How well do first-principles methods describe CuC10N3H9Cl2 (C2)?

### Volume
| source | value | notes |
|---|---|---|
| experiment | 11.39 Å³/atom | 293 K, diffraction |
| r2SCAN+rVV10 | 10.69 Å³/atom | calculated |